First-principles data

Compound; Space group; Case; observed; Functional; Calculated band gap [eV]
NbRbS3; Cmc2_1; -; -; HSE06; 0.7
D019 Co3W; P6_3/mmc; +3% (10-10) biaxial strain, out-of-plane dimension fixed; -; PBEsol; 0.0
Sr2CN2F2; P-3m1; +0.5% uniaxial strain along [1-100]; -; r2SCAN; 4.1
Al2GaN3; P4/nmm; at 5 gigapascals; Al2GaN3 (alloy, P63mc): band gap = 4.87 eV (film, optical transmittance and reflectance); HSE06; 3.9